[r2SCAN+rVV10] Na₂BaPb (Pmmn, orthorhombic): computed band gap = 0.00 eV
[hybrid DFT (HSE06)] Li2MgSnTe4 (P2/m): computed band gap = 0.00 eV
[hybrid DFT (HSE06)] Rb3Ga5Al4 (I-4m2): computed band gap = 0.33 eV
[hybrid DFT (HSE06)] KBBF (R32, rhombohedral): computed band gap = 8.14 eV [measured: optical gap = 8.43 eV (UV absorption edge)]
[r2SCAN+rVV10] ZrCuSi₂ (P4/nmm, tetragonal): computed band gap = 0.00 eV
[hybrid DFT (HSE06)] tetragonal niobium oxyphosphate: computed band gap = 5.03 eV
[DFT (r2SCAN)] ZrZnGa₂ (P4₂/mmc, tetragonal): computed band gap = 0.00 eV
[r2SCAN+rVV10] SrSnN2 (R-3m): computed band gap = 1.56 eV
[DFT (r2SCAN)] ordered Mg₀.₅Cd₀.₅O (Fd-3m, cubic): computed band gap = 2.05 eV
[hybrid DFT (HSE06)] rhombohedral perovskite lanthanum manganite: computed band gap = 0.00 eV [measured: LaMnO3 (Pnma): band gap = 1.1 eV (approximate value)]
[r2SCAN+D4] MoOF4 (P21): computed band gap = 4.26 eV
[DFT (r2SCAN)] La₅ThIn₂ (P4/mmm, tetragonal): computed band gap = 0.00 eV
[hybrid DFT (HSE06)] UOI₄ (I4/m, tetragonal): computed band gap = 1.27 eV
[DFT (r2SCAN)] LiCoSeS (P3m1, trigonal): computed band gap = 0.78 eV
[r2SCAN+rVV10] Cs₂Cu₂TiSe₄ (P4₂/mcm, tetragonal): computed band gap = 1.55 eV
[an optimally tuned hybrid with spin-orbit coupling] LuAgSe₂ (R-3m, rhombohedral): computed band gap = 2.80 eV